With HSE06 with spin-orbit coupling, we obtain for LaBiOSeS [P4/nmm] a calculated band gap E_g of 0.69 eV. Experiment gives it a band gap of 0.5 eV (polycrystal, diffuse reflectance).

With r2SCAN, we obtain for ScNiAs [F-43m] a bulk elastic modulus of 127 GPa.

Calculations on SrBeScBO5 [Cm] with r2SCAN yield an atomic volume of 10.2 A^3/atom.

With r²SCAN+U+rVV10, we obtain for Mn2WO7 [P21/c] a site magnetic moment (max.) of 2.57 μ_B, a saturation magnetisation μ_0M_s of 0.00 T and an energy of the lowest non-ferromagnetic order relative to the ferromagnetic state of -10 meV per magnetic atom.

Calculations on FeGa2S5 [Pnnm] with r²SCAN+rVV10 yield a magnetic moment per atom of 0.00 μB per atom.

Calculations on CaLa2ZrSe6 [P-31m] with r2SCAN yield a formation energy from the elements of -2.03 eV/atom.

Calculations on AgGeSiTe4 [C2] with r²SCAN+rVV10 yield a magnetic moment per atom of 0.00 μB per atom.

With r2SCAN, we obtain for VRu2B [Fm-3m] a mass per unit volume of 9.48 g/cm^3, a decomposition energy (negative if stable) of 265 meV per atom, an energy of cohesion of 6.06 eV/atom and a N(E_F) of 0.13 per eV per atom.

Calculations on Be4Ge5Sb6Se [F-43m] with HSEsol yield a calculated band gap E_g of 0.52 eV.

With r²SCAN+rVV10, we obtain for the (02-21) facet of Mo2MnIr9 [R-3m] a work function φ of 5.18 eV.

Calculations on Ba3Cd2Sc2As2O5 [I4/mmm] with r2SCAN yield an atomic volume of 18.8 A^3/atom.

Calculations on HgZn2O3 [P-62m] with r²SCAN+rVV10 yield a calculated band gap E_g of 0.00 eV.